Computed values

At the r²SCAN level, PuGe<sub>2</sub> (space group I4<sub>1</sub>/amd, No. 141) shows a V/N of 21.9 Å^3/atom. When it is measured, the volume is 19.36 Å³/atom (diffraction).

At the r²SCAN+U level, V(BF<sub>4</sub>)<sub>2</sub> (space group C2/c, No. 15) shows a V/N of 14.0 Å^3/atom.

At the r²SCAN level, Ca<sub>4</sub>Pd<sub>7</sub>Au<sub>6</sub> (space group Im-3m, No. 229) shows a V/N of 19.0 Å^3/atom.

According to r²SCAN+U, LiUGeO5 (space group C2/c) has a V/N of 13.8 Å^3/atom.

According to r²SCAN+rVV10, C<sub>17</sub>H<sub>19</sub>N (space group P-1, No. 2) has a V/N of 8.6 Å^3/atom.

According to r²SCAN+U, ZnNiFe<sub>4</sub>O<sub>8</sub> (space group R3m, No. 160) has a V/N of 10.8 Å^3/atom.

According to r²SCAN, PtSnTe (space group P2<sub>1</sub>3, No. 198) has a V/N of 23.4 Å^3/atom.

At the r²SCAN level, Sc<sub>3</sub>Ru<sub>3</sub>AsP<sub>2</sub> (space group P-62m, No. 189) shows a V/N of 15.4 Å^3/atom.

According to r²SCAN+rVV10, C<sub>17</sub>H<sub>15</sub>BrO<sub>3</sub>S (space group P-1, No. 2) has a V/N of 9.9 Å^3/atom.

According to r²SCAN, LaMnFeGe2 (space group I-4m2) has a V/N of 18.9 Å^3/atom.

According to r²SCAN, MgTi<sub>2</sub>Al<sub>2</sub> (space group P4/mbm, No. 127) has a V/N of 17.6 Å^3/atom.

At the r²SCAN level, EuFe<sub>2</sub>Si<sub>2</sub> (space group I4/mmm, No. 139) shows a V/N of 16.3 Å^3/atom.